CsCl-type rhodium aluminide, at p = 3 GPa by r²SCAN (remark: without LO-TO splitting) => maximum zone-center phonon frequency (no LO-TO splitting) 302 cm-1
hcp scandium [P63/mmc] by PET-MAD-S 1.6 (machine-learned potential) => atomic volume 25.2 A^3/atom [observed: volume = 24.81 Å³/atom (diffraction)]
NaCl-type strontium sulfide, uniaxial strain ε = +1.2% along [111] by GGA-PBEsol => atomic volume 26.8 A^3/atom [observed: unstrained SrS (Fm-3m): volume = 27.27 Å³/atom (diffraction)]
ordered YAs0.75P0.25 [Pm-3m] by GGA-PBEsol => ρ 5.441 g/cm^3, average nearest-neighbor distance 2.857 Å, lattice parameter a 5.714 Å, average bond length from As to its 6 closest atoms 2.857 Å, average bond length from P to its 6 closest atoms 2.857 Å
wurtzite zinc sulphide [P63mc], +3% (0001) biaxial strain, out-of-plane dimension fixed by GGA-PBEsol => average nearest-neighbor distance 2.352 Å, shortest bond length from Zn to its first coordination sphere 2.352 Å, d_max from Zn to its first coordination shell 2.368 Å
Ir3Sn2S2 [R-3m] by PW91 => density of states within about 0.2 eV of the Fermi energy 0.378 states/eV per atom
C15 HfMo2 by GGA-PBE => density of states within about 0.2 eV of the Fermi energy 0.535 states/eV per atom
Ru2CuAl [Pmm2] by MACE-MPA-0 (machine-learned potential) (remark: without LO-TO splitting) => maximum zone-center phonon frequency (no LO-TO splitting) 315 cm-1